Computed values

According to r²SCAN, Mg2B (C2/m, no. 12) has a cell parameter a of 5.457 angstrom, a unit-cell edge length b of 3.149 angstrom and a c-axis length of 11.15 angstrom.
According to GGA-PBEsol, Ni2CuBi4 (P2_1/m, no. 11) has a cell parameter a of 3.904 angstrom, a unit-cell edge length b of 12.60 angstrom and a c-axis length of 6.652 angstrom.
At the r²SCAN level, Ni_Fe in Fe2B3 (P6_3/mmc, no. 194) (6.25% Ni-doped) shows a cell parameter a of 2.760 angstrom, a c-axis length of 11.78 angstrom, a doped-site bond distance d_avg, averaged over the 7 nearest neighbours of 2.066 angstrom and a change in cell volume per atom of 0.480 %.
According to r²SCAN, ordered Hf0.5Zr1.5SnN (P3m1, no. 156) has a cell parameter a of 3.291 angstrom and a c-axis length of 14.62 angstrom.
At the r²SCAN level, ScAgSn (P6_3mc, no. 186) shows a cell parameter a of 4.585 angstrom and a c-axis length of 7.084 angstrom.
At the r²SCAN level, La9In3C2 (P-3m1, no. 164) shows a cell parameter a of 7.326 angstrom and a c-axis length of 9.033 angstrom.
At the HSE level, Se_O (site 1 of 2) in Rh2O3(II)-type Al2O3 (1 out of 24) shows a cell parameter a of 7.070 angstrom, a unit-cell edge length b of 4.862 angstrom, a c-axis length of 5.128 angstrom, a doped-site bond distance d_avg, averaged over the 4 nearest neighbours of 2.233 angstrom and a change in cell volume per atom of 6.529 %.
According to r²SCAN, Cl_S (site 3 of 3) in La3CuSnS7 (P6_3, no. 173) (1 out of 28) has a cell parameter a of 10.20 angstrom, a c-axis length of 6.379 angstrom, an average distance from the dopant site to its nearest neighbor of 2.345 angstrom and a change in cell volume per atom of 1.212 %.
At the GGA-PBEsol level, Sb_Ge (site 2 of 3) in Ca2Pt3PdGe4 (C222, no. 21) (1 out of 12) shows a cell parameter a of 6.077 angstrom, a unit-cell edge length b of 6.061 angstrom, a c-axis length of 10.21 angstrom, a doped-site bond distance d_avg, averaged over the 4 nearest neighbours of 2.637 angstrom and a change in cell volume per atom of 1.787 %.
According to r²SCAN, P_N in Co8N (Fm-3m, no. 225) (1 out of 4) has a cell parameter a of 7.250 angstrom, a doped-site bond distance d_avg, averaged over the 6 nearest neighbours of 2.069 angstrom and a change in cell volume per atom of 3.299 %.
According to r²SCAN, Y_Mg in antifluorite Mg2C (1 out of 32) has a cell parameter a of 5.457 angstrom, a doped-site bond distance d_avg, averaged over the 4 nearest neighbours of 2.406 angstrom and a change in cell volume per atom of 1.929 %.
According to r²SCAN, Bi_Sn in Sr2SnO4 (P4_2/ncm, no. 138) (1 out of 4) has a cell parameter a of 5.880 angstrom, a c-axis length of 12.48 angstrom, a doped-site bond distance d_avg, averaged over the 6 nearest neighbours of 2.181 angstrom and a change in cell volume per atom of 3.582 %.
According to r²SCAN, Sn_Sb in ullmannite-type IrSbSe (P2_13, no. 198) (1 out of 8) has a cell parameter a of 6.232 angstrom, a doped-site bond distance d_avg, averaged over the 4 nearest neighbours of 2.647 angstrom and a change in cell volume per atom of 0.100 %.
According to r²SCAN, Sc substituting for Cu in Sr2CuO3 (Immm) (1 in 5) has a cell parameter a of 3.476 angstrom, a unit-cell edge length b of 3.983 angstrom, a c-axis length of 12.82 angstrom, a doped-site bond distance d_avg, averaged over the 4 nearest neighbours of 2.012 angstrom and a change in cell volume per atom of 2.219 %.
According to r²SCAN, O_P (site 4 of 5) in Ga5AlP5As (P1, no. 1) (1 out of 10) has a cell parameter a of 3.820 angstrom, a unit-cell edge length b of 6.874 angstrom, a c-axis length of 10.07 angstrom, a doped-site bond distance d_avg, averaged over the 4 nearest neighbours of 2.220 angstrom and a change in cell volume per atom of -2.106 %.
According to r²SCAN, Zn substituting for Au in HfAu2Al (Fm-3m) (1 in 16) has a cell parameter a of 6.566 angstrom, a doped-site bond distance d_avg, averaged over the 8 nearest neighbours of 2.880 angstrom and a change in cell volume per atom of -0.306 %.
At the r²SCAN level, ordered ZnSnP1.5Sb0.5 (C2, no. 5) shows a cell parameter a of 13.00 angstrom, a unit-cell edge length b of 5.811 angstrom, a c-axis length of 5.822 angstrom and a conventional-cell β of 116.6 degrees.
As measured, Pd3In (I4/mmm) has a = 4.1, c = 7.476 Å. At the r²SCAN level, TiAl3-type Pd3In (I4/mmm) shows a cell parameter a of 4.124 angstrom and a c-axis length of 7.521 angstrom.
At the r²SCAN level, Ra2CuPoO6 (Fm-3m, no. 225) shows a cell parameter a of 8.376 angstrom.
At the r2SCAN+D3(BJ) level, Sb_Se (site 3 of 4) in Hf2ZrSnSe8 (P2/m, no. 10) (1 out of 16) shows a cell parameter a of 6.584 angstrom, a unit-cell edge length b of 3.771 angstrom, a c-axis length of 12.64 angstrom, a doped-site bond distance d_avg, averaged over the 3 nearest neighbours of 2.964 angstrom and a change in cell volume per atom of 1.770 %.
Experimentally, Sr3CuPtO6 (C2/c) has a = 9.324, b = 9.729, c = 6.697 Å (293 K, neutron powder diffraction, on the paper's own axes). At the r²SCAN level, Sr3CuPtO6 (C2/c) (remark: not the ground state) shows a cell parameter a of 9.346 angstrom, a unit-cell edge length b of 9.742 angstrom and a c-axis length of 6.687 angstrom.
According to r2SCAN+D3(BJ), Br_Te in MoSTe (P-6m2, no. 187) (1 out of 8) has a cell parameter a of 3.331 angstrom, a c-axis length of 13.13 angstrom, a doped-site bond distance d_avg, averaged over the 3 nearest neighbours of 2.577 angstrom and a change in cell volume per atom of -1.279 %.
According to r²SCAN, Ga_Hg (site 1 of 2) in Cd2HgTe3 (Cm, no. 8) (1 out of 6) has a cell parameter a of 17.09 angstrom, a unit-cell edge length b of 4.670 angstrom, a c-axis length of 11.02 angstrom, a doped-site bond distance d_avg, averaged over the 4 nearest neighbours of 2.722 angstrom and a change in cell volume per atom of -0.127 %.
At the r²SCAN level, Zn substituting for Co in Heusler FeCo2Ge (Fm-3m) (1 in 16) shows a cell parameter a of 5.728 angstrom, a doped-site bond distance d_avg, averaged over the 8 nearest neighbours of 2.529 angstrom and a change in cell volume per atom of 1.323 %.
According to r²SCAN, NbIr (Pmma, no. 51) has a cell parameter a of 13.73 angstrom, a unit-cell edge length b of 2.860 angstrom and a c-axis length of 4.847 angstrom.
At the GGA-PBEsol level, Bi_Fe in L21 Co2FeSi (25% Bi-doped) shows a cell parameter a of 5.709 angstrom, a doped-site bond distance d_avg, averaged over the 8 nearest neighbours of 2.588 angstrom and a change in cell volume per atom of 7.947 %.
At the r²SCAN level, Hf_La (site 2 of 5) in MgLa12In3 (P4/mmm, no. 123) (4.17% Hf-doped) (remark: doubtful: the cells may differ in a second way, such as a distortion that only some of them made, so their differences needn't come from the stated change) shows a cell parameter a of 5.026 angstrom, a c-axis length of 20.45 angstrom, a doped-site bond distance d_avg, averaged over the 12 nearest neighbours of 3.433 angstrom and a change in cell volume per atom of -2.019 %.
At the HSE level, Sb_Si in Hf3SiO8 (P-43m, no. 215) (1 out of 4) shows a cell parameter a of 5.037 angstrom, a doped-site bond distance d_avg, averaged over the 4 nearest neighbours of 2.003 angstrom and a change in cell volume per atom of 2.434 %.
According to r2SCAN+D3(BJ), N_S in AuAg2S2 (I4/mmm, no. 139) (1 out of 10) has a cell parameter a of 3.554 angstrom, a c-axis length of 15.39 angstrom, a doped-site bond distance d_avg, averaged over the 5 nearest neighbours of 2.245 angstrom and a change in cell volume per atom of -3.478 %.
According to HSE, Ta_V in AgVO3 (C2/c, no. 15) (1 out of 8) (remark: doubtful: this method may have relaxed the cell to another structure than the given one) has a cell parameter a of 10.96 angstrom, a unit-cell edge length b of 10.70 angstrom and a c-axis length of 5.856 angstrom.
At the r²SCAN level, LaRu2Sb2 (Cmme, no. 67) shows a cell parameter a of 6.460 angstrom, a unit-cell edge length b of 6.463 angstrom and a c-axis length of 10.37 angstrom.
At the r²SCAN level, SrP4 (P21/c) shows a cell parameter a of 6.074 angstrom, a unit-cell edge length b of 5.330 angstrom and a c-axis length of 7.936 angstrom.